Relaxed structures from a DFT study of N on O's site in YOF (R-3m)

They can include metastable forms and reference structures, such as a clean host or a free molecule. Learned potentials proposed many of the starting structures, and made any amorphous part.

A periodic cell (F22NO21Y22, charge +2, atomic moments summing to 0.8 μB), relaxed in r2SCAN with forces of up to 0.22 eV/Å left:
66
Lattice="7.5924 -6.5752 0 -7.5924 -2.1917 6.2998 -1.8981 -7.6711 -6.2998" pbc="T T T"
F -0.077 -8.649 -5.63
Y 3.71 -13.003 -4.7
Y 1.94 -9.752 -4.68
O 0.045 -10.896 -4.113
O 3.815 -10.885 -4.087
F -1.877 -7.583 -4.127
N -1.88 -9.773 -2.357
O 5.74 -9.779 -2.38
O 2.02 -9.713 -2.415
O -3.704 -6.516 -2.427
O -0.027 -6.522 -2.433
O -0.026 -13.06 -2.322
Y -4.023 -10.869 -1.83
Y 0.254 -10.879 -1.843
Y 3.867 -10.865 -1.824
Y -5.677 -7.579 -1.839
Y 1.924 -7.564 -1.834
Y 0.048 -4.312 -1.846
Y -1.872 -7.486 -1.68
O -1.881 -10.7 -1.344
F 2.008 -11.967 -0.837
F -5.777 -11.916 -0.767
F -7.593 -8.707 -0.759
F -3.839 -8.697 -0.757
F 0.057 -8.696 -0.758
F 3.865 -8.662 -0.753
F 1.888 -5.395 -0.781
F 0.015 -2.137 -0.759
F -1.854 -5.384 -0.746
F -1.877 -14.014 0.525
F -0.009 -11.005 0.537
F -3.737 -10.992 0.552
F -1.889 -7.591 0.563
F 1.929 -7.576 0.585
F -5.69 -7.545 0.575
F -3.774 -4.298 0.597
F 0.014 -4.303 0.619
F 3.828 -4.276 0.565
F 5.787 -7.556 0.673
Y 0.019 -2.234 1.54
Y -3.754 -8.681 1.637
Y 0.015 -8.709 1.61
Y 3.783 -8.668 1.601
Y -7.465 -8.624 1.582
Y -5.659 -5.392 1.643
Y -1.867 -11.962 1.711
Y -1.893 -5.394 1.687
Y 1.886 -5.413 1.655
O -1.883 -9.78 2.196
O 1.885 -9.792 2.163
O -5.653 -9.746 2.154
O -7.554 -6.505 2.216
O -3.756 -6.499 2.21
O -0.002 -6.519 2.192
O 3.796 -6.44 2.194
O -1.902 -3.217 2.2
O -3.781 -8.68 3.918
O -0.003 -8.708 3.902
O -5.669 -5.398 3.905
O -3.89 -2.056 3.863
O -1.863 -5.38 4.001
Y 0.01 -6.577 4.442
Y -5.731 -3.209 4.446
Y -1.899 -9.774 4.477
Y -3.79 -6.509 4.479
F -1.871 -7.622 5.54

A periodic cell (F44NO43Y44, charge -1), relaxed in r2SCAN:
132
Lattice="-1.8981 -1.0959 12.5995 -11.3886 2.1917 -6.2998 3.7962 -10.9587 -6.2998" pbc="T T T"
N -7.591 -8.768 -10.307
O -5.646 -7.644 -8.554
O -7.589 -4.379 -8.585
Y -7.591 -8.769 -8.092
Y -3.797 -8.765 -8.035
Y -5.69 -5.484 -8.036
F -1.893 -9.867 -6.986
F -7.592 -6.564 -6.98
F -3.769 -6.562 -6.964
F -9.488 -3.284 -6.987
F -9.425 1.06 -5.669
F -7.592 -8.769 -5.595
F -3.788 -8.765 -5.61
F -0.009 -8.76 -5.621
F -9.5 -5.474 -5.611
F -5.688 -5.478 -5.61
F -1.886 -5.477 -5.605
F -7.587 -2.193 -5.622
Y -5.694 -9.863 -4.577
Y -1.885 -9.868 -4.566
Y 1.942 -9.89 -4.556
Y -7.596 -6.578 -4.577
Y -3.791 -6.578 -4.564
Y 0.012 -6.584 -4.559
Y -9.497 -3.274 -4.57
Y -5.698 -3.289 -4.571
Y -7.597 0.005 -4.567
O -5.692 -7.67 -4.012
O -1.895 -7.672 -4.004
O 1.903 -7.659 -3.999
O -7.596 -4.383 -4.02
O -3.795 -4.384 -4.012
O -9.475 -1.097 -4.007
O -5.689 -1.1 -4.016
O -5.69 -9.863 -2.298
O -1.902 -9.859 -2.291
O 1.851 -9.838 -2.254
O -7.593 -6.575 -2.299
O -3.797 -6.576 -2.291
O -0.006 -6.575 -2.285
O -9.494 -3.289 -2.301
O -5.701 -3.294 -2.304
O -1.899 -3.291 -2.293
O -11.388 -0.055 -2.256
O -7.585 -0.003 -2.29
O -3.797 -0.001 -2.294
Y -9.492 -7.67 -1.735
Y -5.698 -7.673 -1.736
Y -1.9 -7.672 -1.732
Y 1.899 -7.676 -1.732
Y -7.6 -4.384 -1.747
Y -3.801 -4.384 -1.739
Y 0.003 -4.384 -1.731
Y -9.493 -1.096 -1.74
Y -5.699 -1.098 -1.742
Y -1.895 -1.095 -1.734
F -7.59 -8.767 -0.704
F -3.798 -8.77 -0.689
F -0.026 -8.755 -0.667
F -9.491 -5.453 -0.706
F -5.7 -5.477 -0.696
F -1.905 -5.479 -0.688
F -7.59 -2.199 -0.691
F -3.824 -2.21 -0.711
F 0.001 -2.192 -0.701
F -9.477 1.088 -0.682
F -9.488 -7.602 0.634
F -1.964 -1.132 0.631
F -0.005 -10.956 0.689
F -5.684 -7.663 0.673
F -1.91 -7.664 0.689
F -7.593 -4.383 0.674
F -3.803 -4.39 0.676
F -0.005 -4.396 0.674
F -9.487 -1.103 0.686
F -5.698 -1.101 0.677
Y -7.636 -8.792 1.743
Y -3.807 -8.767 1.738
Y -0.007 -8.761 1.735
Y -9.49 -5.488 1.736
Y -5.701 -5.489 1.733
Y -1.901 -5.468 1.737
Y -11.386 -2.197 1.735
Y -7.588 -2.197 1.727
Y -3.792 -2.193 1.733
Y -0.001 -2.142 1.743
O -5.681 -9.871 2.297
O -1.9 -9.864 2.291
O 1.892 -9.859 2.285
O -7.595 -6.56 2.297
O -3.799 -6.574 2.295
O -0.005 -6.571 2.291
O -9.487 -3.285 2.287
O -5.697 -3.295 2.285
O -1.914 -3.293 2.297
O -11.385 -0.005 2.286
O -7.589 -0.004 2.284
O -3.809 -0.014 2.297
O -3.791 -8.761 4.014
O -0.003 -8.765 4.007
O -5.685 -5.48 4.01
O -1.896 -5.484 4.011
O -11.384 -2.194 4.008
O -7.583 -2.196 3.998
O -3.801 -2.198 4.011
Y -1.898 -9.862 4.569
Y -3.791 -6.573 4.568
Y 0.001 -6.573 4.564
Y -9.484 -3.293 4.559
Y -5.688 -3.291 4.559
Y -1.894 -3.288 4.565
Y -11.386 0 4.566
Y -7.589 -0.003 4.556
Y -3.794 0 4.563
F 0 -10.957 5.597
F -1.894 -7.67 5.617
F -7.584 -4.38 5.615
F -3.795 -4.388 5.622
F 0.002 -4.409 5.63
F -9.459 -1.112 5.59
F -5.698 -1.099 5.616
F -1.91 -1.105 5.618
F 0 -6.58 6.988
F -5.691 -3.291 6.984
F -1.896 -3.294 6.991
F -7.587 0 6.979
Y -3.791 -4.386 8.036
Y -5.694 -1.095 8.033
Y -1.893 -1.094 8.026
O -1.894 -5.48 8.595
O -3.796 -2.193 8.584
O -1.896 -1.095 10.299

A periodic cell (F44NO43Y44, charge +1), relaxed in r2SCAN:
132
Lattice="-1.8981 -1.0959 12.5995 -11.3886 2.1917 -6.2998 3.7962 -10.9587 -6.2998" pbc="T T T"
N -7.854 -8.618 -10.074
O -7.559 -4.375 -8.602
O -5.624 -7.684 -8.529
Y -3.734 -8.778 -8.034
Y -5.665 -5.483 -8.023
Y -7.391 -8.887 -7.833
F -1.887 -9.876 -7.002
F -7.674 -6.634 -6.996
F -3.752 -6.568 -6.976
F -9.471 -3.305 -7.014
F -0.054 -8.73 -5.687
F -3.771 -8.763 -5.599
F -9.517 -5.462 -5.629
F -5.712 -5.511 -5.641
F -1.875 -5.478 -5.622
F -7.596 -2.194 -5.628
F -7.542 -8.802 -5.544
F -9.679 1.202 -5.48
Y 1.798 -9.804 -4.825
Y -1.916 -9.861 -4.565
Y -7.58 -6.57 -4.564
Y -3.789 -6.581 -4.574
Y -0.007 -6.548 -4.573
Y -9.492 -3.283 -4.574
Y -5.698 -3.289 -4.576
Y -7.609 0 -4.554
Y -5.671 -9.88 -4.514
O -5.679 -7.674 -3.999
O -1.881 -7.672 -4.012
O 1.87 -7.686 -4.008
O -7.591 -4.388 -4.025
O -3.8 -4.391 -4.03
O -9.504 -1.09 -4.011
O -5.706 -1.1 -4.026
O 2.468 -10.163 -2.769
O -5.687 -9.87 -2.269
O -1.894 -9.873 -2.269
O -7.579 -6.575 -2.3
O -3.775 -6.583 -2.298
O 0.017 -6.565 -2.281
O -9.475 -3.303 -2.307
O -5.691 -3.297 -2.308
O -1.901 -3.297 -2.309
O -7.581 -0.013 -2.298
O -3.799 -0.008 -2.321
O -11.347 -0.058 -2.223
Y -9.464 -7.667 -1.766
Y -1.89 -7.665 -1.763
Y 1.964 -7.59 -1.772
Y -1.902 -1.118 -1.772
Y -5.686 -7.672 -1.727
Y -7.58 -4.391 -1.745
Y -3.796 -4.39 -1.75
Y -0.001 -4.369 -1.732
Y -9.453 -1.148 -1.727
Y -5.687 -1.107 -1.75
F 0.356 -8.971 -0.959
F -7.586 -8.772 -0.688
F -3.794 -8.751 -0.68
F -9.489 -5.474 -0.702
F -5.68 -5.483 -0.694
F -1.901 -5.484 -0.687
F -7.575 -2.21 -0.677
F -3.808 -2.202 -0.706
F -0.001 -2.193 -0.682
F -9.381 1.031 -0.619
F -1.748 -7.752 0.574
F -9.501 -7.655 0.62
F -1.93 -1.089 0.616
F -0.024 -10.945 0.672
F -5.713 -7.665 0.694
F -7.588 -4.403 0.685
F -3.793 -4.371 0.684
F 0.006 -4.38 0.679
F -9.484 -1.119 0.707
F -5.684 -1.091 0.692
Y -3.802 -8.779 1.702
Y 0.028 -8.776 1.732
Y -9.483 -5.475 1.714
Y -5.68 -5.488 1.717
Y -1.877 -5.477 1.713
Y -11.377 -2.194 1.739
Y -7.591 -2.2 1.739
Y -3.801 -2.199 1.711
Y -7.626 -8.728 1.798
Y -0.051 -2.179 1.801
O -3.755 -6.595 2.244
O -5.696 -9.862 2.279
O -1.899 -9.861 2.263
O 1.919 -9.87 2.265
O -7.597 -6.575 2.305
O 0.001 -6.575 2.285
O -9.484 -3.298 2.295
O -5.697 -3.292 2.288
O -1.9 -3.283 2.293
O -11.386 -0.009 2.313
O -7.578 -0.01 2.308
O -3.793 0.034 2.3
O -3.784 -8.763 3.982
O 0.016 -8.768 3.972
O -5.675 -5.5 3.988
O -1.89 -5.473 3.994
O -11.384 -2.194 4.015
O -7.6 -2.188 4.03
O -3.791 -2.228 3.99
Y -1.902 -9.856 4.503
Y -3.773 -6.582 4.546
Y -3.84 -0.098 4.537
Y 0.008 -6.58 4.555
Y -9.485 -3.274 4.569
Y -5.698 -3.316 4.557
Y -1.888 -3.316 4.576
Y -11.408 0.004 4.578
Y -7.595 0.001 4.583
F -0.014 -10.946 5.507
F -1.88 -7.662 5.584
F -7.577 -4.402 5.606
F -3.792 -4.392 5.608
F 0.012 -4.428 5.63
F -5.662 -1.115 5.58
F -1.893 -0.99 5.593
F -9.563 -1.058 5.666
F 0.005 -6.597 6.996
F -5.698 -3.289 6.969
F -1.885 -3.256 6.954
F -7.582 -0.015 6.964
Y -3.799 -4.391 8.016
Y -5.701 -1.104 8.019
Y -1.898 -1.106 8.038
O -1.894 -5.465 8.584
O -3.796 -2.199 8.562
O -1.904 -1.098 10.297

A periodic cell (F44NO43Y44, charge +3, atomic moments summing to 1.5 μB), relaxed in r2SCAN:
132
Lattice="-1.8981 -1.0959 12.5995 -11.3886 2.1917 -6.2998 3.7962 -10.9587 -6.2998" pbc="T T T"
N -7.454 -8.693 -10.167
O -6.598 -8.152 -9.385
O -7.614 -4.353 -8.611
Y -3.629 -8.88 -7.992
Y -5.706 -5.264 -7.995
Y -7.852 -8.92 -7.644
F -4.22 -6.816 -7.36
F -5.716 -9.591 -7.099
F -7.366 -6.72 -7.098
F -1.879 -9.891 -6.987
F -9.49 -3.304 -6.988
F -2.055 -5.573 -5.737
F -9.385 -5.543 -5.685
F -3.758 -8.752 -5.635
F -0.026 -8.767 -5.618
F -5.653 -5.433 -5.637
F -7.598 -2.166 -5.609
F -9.565 1.195 -5.57
F -7.648 -8.798 -5.483
Y -1.935 -9.862 -4.551
Y 1.751 -9.8 -4.606
Y -3.796 -6.565 -4.552
Y -0.02 -6.574 -4.591
Y -9.459 -3.32 -4.577
Y -7.601 -0.007 -4.556
Y -5.688 -9.872 -4.538
Y -7.574 -6.549 -4.538
Y -5.681 -3.267 -4.543
O -5.68 -7.664 -4.048
O -1.897 -7.667 -4.009
O 1.895 -7.682 -4.03
O -7.569 -4.375 -4.001
O -3.79 -4.377 -3.997
O -9.506 -1.109 -4.015
O -5.711 -1.081 -3.995
O -5.695 -9.859 -2.307
O -1.914 -9.867 -2.292
O 1.916 -9.941 -2.299
O -7.574 -6.559 -2.304
O -3.776 -6.565 -2.319
O 0.022 -6.594 -2.307
O -9.481 -3.29 -2.291
O -5.671 -3.274 -2.273
O -1.891 -3.293 -2.282
O -7.596 -0.033 -2.284
O -3.79 -0.006 -2.271
O -11.445 0.051 -2.299
Y -9.492 -7.654 -1.757
Y 1.891 -7.667 -1.758
Y -5.646 -7.644 -1.813
Y -0.013 -4.409 -1.76
Y -1.887 -7.675 -1.743
Y -7.572 -4.377 -1.718
Y -3.781 -4.383 -1.725
Y -9.496 -1.122 -1.747
Y -5.671 -1.124 -1.714
Y -1.904 -1.114 -1.709
F -7.533 -8.737 -0.807
F -3.779 -8.769 -0.7
F 0.029 -8.782 -0.708
F -9.471 -5.524 -0.661
F -5.686 -5.459 -0.696
F -1.894 -5.499 -0.688
F -7.611 -2.209 -0.667
F 0.004 -2.226 -0.656
F -3.732 -2.168 -0.625
F -5.571 -7.598 0.587
F -9.513 -0.988 0.611
F -0.019 -10.961 0.708
F -9.43 -7.778 0.723
F -1.884 -7.693 0.684
F -7.583 -4.431 0.73
F -3.795 -4.387 0.7
F 0.004 -4.417 0.683
F -5.7 -1.099 0.686
F -1.759 -1.02 0.828
Y -7.322 -8.608 1.366
Y -3.73 -8.764 1.741
Y 0.019 -8.786 1.723
Y -9.493 -5.467 1.726
Y -1.889 -5.526 1.715
Y -0.018 -2.364 1.691
Y -11.416 -2.201 1.707
Y -7.597 -2.179 1.734
Y -3.803 -2.188 1.746
Y -5.651 -5.421 1.751
O -1.885 -9.865 2.299
O 1.903 -9.864 2.304
O -3.796 -6.587 2.292
O 0.038 -6.6 2.266
O -9.498 -3.268 2.263
O -5.694 -3.26 2.301
O -1.903 -3.336 2.283
O -11.4 -0.016 2.302
O -7.608 0.004 2.289
O -3.829 0.017 2.289
O -5.736 -9.766 2.355
O -7.522 -6.653 2.351
O -3.751 -8.782 4.036
O 0.015 -8.769 4.006
O -1.892 -5.514 3.99
O -5.675 -5.425 4.041
O -11.422 -2.207 3.982
O -7.614 -2.173 4.016
O -3.793 -2.182 4.006
Y -3.773 -6.575 4.538
Y -11.4 -0.03 4.538
Y -1.853 -9.866 4.562
Y 0.016 -6.589 4.557
Y -1.939 -3.349 4.562
Y -9.526 -3.243 4.554
Y -5.694 -3.237 4.581
Y -7.611 0.011 4.576
Y -3.864 -0.005 4.577
F -0.006 -10.946 5.648
F -1.882 -7.662 5.625
F -3.775 -4.39 5.618
F -0.009 -4.37 5.581
F -7.619 -4.333 5.607
F -9.554 -1.065 5.639
F -5.719 -1.076 5.634
F -2.02 -1.173 5.722
F 0.022 -6.58 6.98
F -5.7 -3.281 6.983
F -1.901 -3.305 7.006
F -7.649 0.026 7.024
Y -3.816 -4.378 8.033
Y -5.706 -1.099 8.056
Y -1.95 -1.128 8.125
O -1.943 -5.514 8.55
O -3.822 -2.208 8.628
O -1.913 -1.104 10.356

A periodic cell (F44NO43Y44, atomic moments summing to 0.7 μB), relaxed in r2SCAN:
132
Lattice="-1.8981 -1.0959 12.5995 -11.3886 2.1917 -6.2998 3.7962 -10.9587 -6.2998" pbc="T T T"
N -7.593 -8.794 -10.337
O -5.667 -7.661 -8.568
O -7.588 -4.391 -8.593
Y -3.785 -8.769 -8.028
Y -7.592 -8.724 -8.004
Y -5.683 -5.473 -8.033
F -1.902 -9.87 -6.987
F -7.592 -6.571 -6.982
F -3.782 -6.569 -6.977
F -9.487 -3.292 -6.993
F -9.446 1.071 -5.654
F -7.595 -8.761 -5.615
F -3.801 -8.768 -5.615
F -0.025 -8.761 -5.618
F -9.491 -5.486 -5.614
F -5.697 -5.481 -5.615
F -1.898 -5.474 -5.613
F -7.591 -2.2 -5.619
Y -5.696 -9.866 -4.566
Y -1.914 -9.864 -4.565
Y 1.845 -9.857 -4.552
Y -7.594 -6.577 -4.554
Y -3.8 -6.574 -4.565
Y -0.008 -6.57 -4.571
Y -9.487 -3.302 -4.566
Y -5.697 -3.291 -4.569
Y -7.593 -0.005 -4.575
O -5.697 -7.673 -4.01
O -1.905 -7.67 -4.009
O 1.885 -7.664 -4.013
O -7.594 -4.39 -4.007
O -3.799 -4.383 -4.013
O -9.486 -1.116 -4.019
O -5.697 -1.1 -4.015
O -5.693 -9.865 -2.293
O -1.906 -9.862 -2.292
O 1.873 -9.852 -2.271
O -7.596 -6.579 -2.287
O -3.802 -6.576 -2.293
O -0.007 -6.574 -2.296
O -9.491 -3.291 -2.288
O -5.702 -3.293 -2.299
O -1.901 -3.29 -2.296
O -11.387 0.048 -2.328
O -7.597 -0.002 -2.3
O -3.801 -0.003 -2.294
Y -9.492 -1.085 -1.751
Y -9.493 -7.682 -1.725
Y -5.695 -7.673 -1.736
Y -1.905 -7.67 -1.735
Y 1.891 -7.664 -1.735
Y -7.595 -4.386 -1.732
Y -3.801 -4.386 -1.74
Y -0.002 -4.387 -1.749
Y -5.7 -1.101 -1.741
Y -1.907 -1.099 -1.735
F -7.583 -8.765 -0.682
F -3.796 -8.771 -0.687
F -0.015 -8.759 -0.679
F -9.492 -5.498 -0.674
F -5.696 -5.479 -0.688
F -1.906 -5.482 -0.691
F -7.595 -2.191 -0.693
F -3.82 -2.207 -0.704
F -0.001 -2.205 -0.695
F -9.495 1.095 -0.683
F -1.943 -1.119 0.644
F -0.001 -10.96 0.684
F -9.49 -7.722 0.706
F -5.671 -7.665 0.682
F -1.901 -7.672 0.688
F -7.592 -4.386 0.682
F -3.797 -4.387 0.681
F -0.001 -4.419 0.663
F -9.491 -1.098 0.679
F -5.699 -1.097 0.68
Y -7.541 -8.761 1.749
Y -3.784 -8.769 1.737
Y 0.002 -8.771 1.738
Y -9.49 -5.494 1.737
Y -5.688 -5.475 1.731
Y -1.902 -5.49 1.734
Y -11.387 -2.19 1.728
Y -7.593 -2.197 1.727
Y -3.797 -2.193 1.723
Y 0 -2.246 1.682
O -5.675 -9.867 2.297
O -1.894 -9.867 2.291
O 1.897 -9.869 2.296
O -7.579 -6.57 2.291
O -3.794 -6.578 2.295
O -0.001 -6.581 2.293
O -9.491 -3.295 2.284
O -5.691 -3.288 2.283
O -1.903 -3.303 2.281
O -11.389 0.002 2.286
O -7.599 -0.004 2.288
O -3.818 -0.001 2.294
O -3.79 -8.765 4.013
O 0.001 -8.769 4.012
O -5.686 -5.476 4.008
O -1.894 -5.475 4.01
O -11.387 -2.194 4.002
O -7.587 -2.198 3.998
O -3.793 -2.189 4.001
Y -1.896 -3.272 4.549
Y -1.898 -9.865 4.564
Y -3.789 -6.571 4.568
Y 0 -6.574 4.565
Y -9.487 -3.293 4.556
Y -5.69 -3.286 4.558
Y -11.384 -0.003 4.564
Y -7.593 -0.006 4.562
Y -3.807 0.001 4.571
F -0.012 -10.956 5.617
F -1.895 -7.67 5.614
F -7.588 -4.384 5.61
F -3.793 -4.377 5.61
F 0.001 -4.353 5.592
F -9.47 -1.113 5.596
F -5.696 -1.098 5.613
F -1.894 -1.093 5.616
F 0.001 -6.565 6.977
F -5.696 -3.289 6.98
F -1.899 -3.285 6.979
F -7.592 -0.001 6.983
Y -3.798 -4.381 8.029
Y -5.699 -1.098 8.033
Y -1.902 -1.101 8.038
O -1.899 -5.477 8.583
O -3.802 -2.191 8.588
O -1.901 -1.103 10.314

A periodic cell (F44NO43Y44, charge +2, atomic moments summing to 0.7 μB), relaxed in r2SCAN:
132
Lattice="-1.8981 -1.0959 12.5995 -11.3886 2.1917 -6.2998 3.7962 -10.9587 -6.2998" pbc="T T T"
N -7.933 -8.581 -10.019
O -5.659 -7.707 -8.586
O -7.567 -4.365 -8.6
Y -3.734 -8.774 -8.041
Y -5.676 -5.483 -8.038
Y -7.366 -8.9 -7.781
F -1.903 -9.871 -7.005
F -7.712 -6.657 -7.038
F -3.784 -6.579 -7
F -9.485 -3.277 -7.002
F -0.085 -8.712 -5.702
F -5.735 -5.52 -5.659
F -3.779 -8.759 -5.601
F -9.521 -5.459 -5.637
F -1.896 -5.478 -5.631
F -7.594 -2.193 -5.632
F -7.543 -8.798 -5.535
F -9.712 1.218 -5.431
Y 1.72 -9.757 -4.863
Y -1.94 -9.855 -4.56
Y -7.582 -6.567 -4.557
Y -3.799 -6.573 -4.581
Y -0.026 -6.528 -4.577
Y -9.481 -3.304 -4.561
Y -5.7 -3.288 -4.576
Y -7.595 -0.009 -4.555
Y -5.673 -9.88 -4.505
O -5.684 -7.67 -4.002
O -1.888 -7.667 -4.012
O 1.85 -7.697 -3.988
O -7.591 -4.391 -4.018
O -3.81 -4.386 -4.034
O -9.498 -1.116 -4.017
O -5.709 -1.1 -4.018
O 2.525 -10.203 -2.84
O -5.699 -9.864 -2.27
O -1.927 -9.866 -2.26
O -7.586 -6.575 -2.296
O -3.782 -6.572 -2.304
O 0 -6.535 -2.282
O -9.475 -3.309 -2.291
O -5.693 -3.289 -2.299
O -1.91 -3.282 -2.311
O -11.344 -0.021 -2.273
O -7.593 -0.007 -2.304
O -3.807 -0.002 -2.315
Y -9.471 -7.662 -1.761
Y -1.906 -7.651 -1.767
Y -1.912 -1.108 -1.771
Y -5.686 -7.662 -1.739
Y 1.932 -7.515 -1.738
Y -7.577 -4.391 -1.732
Y -3.801 -4.381 -1.748
Y -0.018 -4.348 -1.748
Y -9.452 -1.151 -1.725
Y -5.691 -1.103 -1.74
F 0.381 -8.98 -1.017
F -7.581 -8.774 -0.677
F -3.809 -8.738 -0.676
F -9.493 -5.501 -0.678
F -5.682 -5.483 -0.69
F -1.91 -5.471 -0.682
F -7.577 -2.197 -0.674
F -3.79 -2.179 -0.685
F 0.002 -2.193 -0.675
F -9.379 1.032 -0.612
F -1.74 -7.753 0.566
F -0.035 -10.935 0.662
F -9.507 -7.717 0.673
F -5.718 -7.659 0.699
F -7.592 -4.395 0.687
F -3.8 -4.357 0.688
F 0.001 -4.373 0.686
F -9.494 -1.115 0.704
F -5.678 -1.078 0.704
F -1.884 -1.055 0.666
Y -3.779 -8.771 1.694
Y 0.026 -8.771 1.743
Y -7.518 -8.705 1.735
Y -9.487 -5.471 1.718
Y -5.678 -5.465 1.715
Y -1.888 -5.484 1.713
Y -0.017 -2.281 1.746
Y -11.383 -2.186 1.731
Y -7.599 -2.193 1.74
Y -3.804 -2.19 1.719
O -3.76 -6.59 2.239
O -5.675 -9.855 2.263
O -1.898 -9.857 2.261
O 1.914 -9.865 2.271
O -7.595 -6.573 2.293
O -0.001 -6.57 2.289
O -9.491 -3.296 2.29
O -5.701 -3.28 2.293
O -1.899 -3.284 2.285
O -11.396 -0.003 2.31
O -7.59 -0.008 2.313
O -3.79 0.063 2.324
O -3.791 -8.757 3.975
O 0.011 -8.763 3.976
O -5.684 -5.499 3.982
O -1.896 -5.465 3.991
O -11.391 -2.189 4.006
O -7.613 -2.182 4.033
O -3.8 -2.223 3.993
Y -1.917 -9.846 4.494
Y -3.781 -6.577 4.544
Y -0.001 -6.577 4.56
Y -9.488 -3.262 4.568
Y -5.712 -3.321 4.561
Y -1.896 -3.307 4.566
Y -3.915 -0.105 4.574
Y -11.415 0.007 4.562
Y -7.619 0.004 4.59
F -0.034 -10.934 5.505
F -1.889 -7.652 5.583
F -7.581 -4.406 5.602
F -3.797 -4.387 5.601
F 0.005 -4.402 5.613
F -5.688 -1.122 5.589
F -1.891 -0.939 5.557
F -9.59 -1.041 5.68
F -1.893 -3.227 6.936
F -0.001 -6.594 6.998
F -5.704 -3.285 6.972
F -7.583 -0.017 6.966
Y -3.814 -4.378 8.008
Y -5.708 -1.104 8.027
Y -1.909 -1.099 8.042
O -1.908 -5.448 8.571
O -3.801 -2.188 8.567
O -1.912 -1.092 10.303

A periodic cell (F44NO43Y44, charge +4, atomic moments summing to 0.8 μB), relaxed in r2SCAN:
132
Lattice="-1.8981 -1.0959 12.5995 -11.3886 2.1917 -6.2998 3.7962 -10.9587 -6.2998" pbc="T T T"
F -7.68 -8.587 -10.552
O -5.763 -7.698 -8.575
O -7.621 -4.351 -8.558
Y -3.799 -8.801 -7.969
Y -5.741 -5.462 -8.011
Y -7.608 -8.601 -7.818
F -1.927 -9.872 -6.963
F -3.844 -6.613 -6.989
F -7.628 -6.524 -6.944
F -9.516 -3.287 -6.945
F -3.839 -8.782 -5.591
F -0.069 -8.774 -5.609
F -7.602 -8.716 -5.582
F -5.708 -5.475 -5.604
F -1.934 -5.477 -5.613
F -9.501 -5.446 -5.587
F -9.563 1.076 -5.613
F -7.81 -2.073 -5.402
Y 1.656 -9.808 -4.55
Y -0.04 -6.553 -4.581
Y -5.712 -9.83 -4.476
Y -1.981 -9.847 -4.526
Y -7.569 -6.552 -4.518
Y -3.811 -6.561 -4.541
Y -9.505 -3.407 -4.539
Y -5.692 -3.288 -4.516
Y -7.478 0.041 -4.529
O 1.928 -7.67 -4.085
O -5.691 -7.657 -3.963
O -1.917 -7.659 -3.99
O -7.604 -4.382 -3.97
O -3.825 -4.382 -3.975
O -5.655 -1.078 -3.975
O -9.705 -0.847 -3.771
N -10.02 0.364 -3.156
O -11.217 0.197 -2.502
O 1.929 -9.878 -2.305
O -7.581 -6.569 -2.271
O 0.011 -6.584 -2.312
O -1.919 -3.284 -2.29
O -1.92 -9.851 -2.249
O -5.77 -9.811 -2.184
O -3.795 -6.558 -2.247
O -9.465 -3.285 -2.227
O -5.704 -3.287 -2.245
O -7.565 -0.086 -2.236
O -3.754 0.052 -2.235
Y -9.507 -7.647 -1.828
Y -0.024 -4.409 -1.763
Y -1.922 -1.091 -1.791
Y -1.904 -7.664 -1.716
Y -5.676 -7.628 -1.689
Y 1.882 -7.639 -1.74
Y -7.556 -4.415 -1.68
Y -3.797 -4.378 -1.697
Y -5.631 -1.095 -1.682
Y -9.302 -1.226 -1.409
F -0.086 -2.167 -0.756
F 0.02 -8.76 -0.687
F -3.793 -8.75 -0.642
F -5.711 -5.48 -0.617
F -1.855 -5.444 -0.631
F -7.535 -2.232 -0.571
F -3.788 -2.186 -0.643
F -9.561 1.029 -0.598
F -7.896 -8.635 -0.459
F -9.513 -5.69 -0.533
F 0.059 -10.98 0.654
F -5.71 -7.716 0.724
F -1.898 -7.644 0.716
F -7.644 -4.365 0.744
F -3.81 -4.369 0.745
F 0.077 -4.291 0.732
F -1.976 -1.006 0.684
F -9.475 -1.133 0.798
F -5.726 -1.088 0.752
Y -0.253 -2.191 1.411
Y -0.014 -8.759 1.721
Y -7.443 -8.801 1.78
Y -3.76 -8.747 1.76
Y -5.742 -5.479 1.764
Y -1.943 -5.496 1.761
Y -9.51 -5.35 1.794
Y -11.432 -2.16 1.788
Y -3.902 -2.198 1.776
Y -7.601 -2.177 1.856
O -7.699 -6.641 2.243
O -1.887 -9.858 2.289
O 1.896 -9.845 2.267
O -3.833 -6.565 2.323
O -0.018 -6.546 2.311
O -1.906 -3.232 2.322
O -11.402 0.025 2.303
O -3.873 0.004 2.34
O -5.65 -9.874 2.357
O -5.733 -3.303 2.351
O -9.527 -3.235 2.386
O -7.645 0.024 2.375
O -3.803 -8.774 4.043
O -0.019 -8.729 3.984
O -5.781 -5.49 4.036
O -1.931 -5.482 4.033
O -11.44 -2.153 4.053
O -7.616 -2.172 4.091
O -3.843 -2.198 4.053
Y -1.905 -9.821 4.575
Y -3.857 -6.597 4.593
Y -0.037 -6.576 4.587
Y -2.034 -3.352 4.614
Y -5.756 -3.289 4.633
Y -9.54 -3.245 4.638
Y -11.425 0.029 4.58
Y -7.619 0.03 4.635
Y -3.845 0.002 4.602
F -0.006 -4.178 5.539
F -1.744 -1.192 5.527
F -1.891 -7.655 5.641
F -3.829 -4.399 5.604
F -7.713 -4.335 5.711
F -9.511 -1.082 5.683
F -5.711 -1.071 5.662
F 0.216 -10.766 5.809
F 0.027 -6.449 6.954
F -5.709 -3.302 7.001
F -1.941 -3.298 6.992
F -7.608 0.014 7.036
Y -3.835 -4.393 8.047
Y -5.677 -1.08 8.039
Y -1.914 -1.103 8.04
O -1.92 -5.484 8.594
O -3.816 -2.192 8.584
O -1.929 -1.083 10.287
